With PET-MAD-S 1.6 (machine-learned potential), we obtain for ZnPb₃S₃Se in R3m, #160 a volume of 25 Å³/atom.
In experiments on BaIn2O4 (monoclinic, P21/c) at ambient pressure, the band gap is 2.8 eV (powder, diffuse reflectance). With PBEsol, we obtain for the barium indium oxide BaIn₂O₄ in Fd-3m, #227 (pressure: 6 GPa) a calculated band gap of 1.8 eV.
Calculations on LiCuSc2Se4 in I-42m with HSE06 yield a calculated smallest direct gap of 2.661 eV.
With PBEsol, we obtain for Hf3Ti3Fe4Ni2 in I4/mmm a formation energy of -0.4 eV/atom.
With PBEsol, we obtain for PtCu2 in Cmcm a volume of 13 Å³/atom.
With r2SCAN, we obtain for the beryllium cadmium sulfide BeCd₄S₅ in I-4, #82 (pressure: 2 GPa) (remark: without LO-TO splitting) a highest zone-center phonon of 507 cm-1.
With AM05, we obtain for the barium zinc oxide Ba₃ZnO in Pm-3m, #221 a lowest optical phonon at the zone centre (negative if imaginary) of 26.48 cm⁻¹.
Calculations on L12 AuAg₃ with EAM (force field) yield a volume of 17 Å³/atom.